DFT results

PBEsol run on Ta2HfSi6 (space group C222) finished: formation energy = -0.60 eV/atom
PBEsol run on Li2ZnSnS4 (lithium zinc tin sulfide) (space group I-4) finished: formation energy = -0.92 eV/atom
MACE-MPA-0 (machine-learned potential) run on CdLi2SiSe4 (space group I-4) finished: formation energy = -0.84 eV/atom
SevenNet-0 (machine-learned potential) run on RuNb3CN2 (space group I4mm) finished: formation energy = -0.43 eV/atom
PET-OMat-S (machine-learned potential) run on intermetallic PdCo2MnNi4 (space group P-4m2) finished: formation energy = 0.01 eV/atom
optB86b-vdW run on PtAs2 (space group P-3m1) (remark: doubtful: it includes the strain energy of another functional's geometry) finished: formation energy = -0.18 eV/atom [observed: PtAs2 (Pa-3): formation enthalpy = -175.7 kJ/mol (powder, 298 K, torsion effusion decomposition pressures)]
PBEsol run on intermetallic ThCu2 (space group P6/mmm) finished: formation energy = -0.18 eV/atom
r²SCAN run on NbN (niobium nitride) (space group P6_3mc) finished: formation energy = -0.90 eV/atom [observed: NbN (hexagonal): formation enthalpy = -56.8 kcal/mol]
r²SCAN run on NbAlPbLaO6 (space group P4_2/mmc) finished: formation energy = -2.79 eV/atom
SevenNet-l3i5+D3(BJ) (machine-learned potential) run on Cu2ScAlO4 (copper scandium aluminum oxide) (space group P-3m1) finished: formation energy = -2.18 eV/atom
PBE run on TiTa3NbC5 (titanium tantalum niobium carbide) (space group R3m) finished: formation energy = -0.71 eV/atom
LDA run on Hf2ZrNbO8 (space group Pmm2) finished: formation energy = -3.65 eV/atom
PBEsol run on Pb5S2Se2Te (space group I-4m2) (remark: doubtful: the cell's symmetry or starting geometry may have kept it from a lower structure) finished: formation energy = -0.24 eV/atom
SevenNet-l3i5 (machine-learned potential) run on RuCoNiSi6 (ruthenium cobalt nickel silicide) (space group P3m1) finished: formation energy = -0.43 eV/atom
PBE+U run on CsK2V8O17 (cesium potassium vanadium oxide) (space group Cm) finished: formation energy = -2.45 eV/atom
PET-OMat-S (machine-learned potential) run on Ga4PAsSb2 (space group I-4) finished: formation energy = -0.23 eV/atom